{"formula": "ilmenite-type MgGeO3", "sg": "R-3", "xc": "LDA", "total (electronic + ionic) dielectric constant": 10.1, "measured": "MgGeO3 (Pbca): static permittivity = 6.8 (polycrystal, microwave dielectric measurement)"}
{"formula": "B1 MgS", "xc": "PBE", "total (electronic + ionic) dielectric constant": 16.0, "measured": "static permittivity = 11 (rock salt)"}
{"formula": "NaLiGeTeO6", "sg": "R3", "xc": "PBEsol", "total (electronic + ionic) dielectric constant": 8.8}
{"formula": "rutile ZnF2", "sg": "P4_2/mnm", "xc": "r²SCAN", "total (electronic + ionic) dielectric constant": 7.5}
{"formula": "ordered Al0.75In0.25Sb0.25As0.75", "sg": "R3m", "xc": "PBE", "remark": "doubtful", "total (electronic + ionic) dielectric constant": 14.8}
{"formula": "Y2InGaO6", "sg": "R3", "xc": "PBEsol", "total (electronic + ionic) dielectric constant": 16.3}
{"formula": "β-Ge3N4", "sg": "P6_3/m", "xc": "PBEsol", "total (electronic + ionic) dielectric constant": 10.2, "measured": "Ge3N4 (phase not stated): static permittivity = 6.5 (film)"}
{"formula": "ordered GaP0.75As0.25", "sg": "Cm", "xc": "r²SCAN", "total (electronic + ionic) dielectric constant": 11.9}
{"formula": "GaAlO3 (gallium aluminum oxide)", "sg": "R32", "xc": "PBEsol", "total (electronic + ionic) dielectric constant": 12.7}
{"formula": "rhombohedral LaAlO3", "sg": "R-3c", "xc": "PBE", "total (electronic + ionic) dielectric constant": 29.4, "measured": "static permittivity = 23.4 (perovskite, at microwave frequency)"}
{"formula": "alpha-quartz SiO2", "xc": "PBE", "total (electronic + ionic) dielectric constant": 4.6, "measured": "static permittivity = 4.6 (α-quartz, single crystal)"}
{"formula": "BNbO4", "sg": "I41/amd", "xc": "PBE", "total (electronic + ionic) dielectric constant": 18.1}